La2Ni2I (P-6m2): calculated and measured properties

Lattice constant a: expt.: 4.139 Å (296 K, X-ray diffraction) | calculated: DFT-r2SCAN 4.123 Å; DFT-PBEsol 4.061 Å
Lattice constant c: expt.: 8.814 Å (296 K, X-ray diffraction) | calculated: DFT-r2SCAN 8.868 Å; DFT-PBEsol 8.697 Å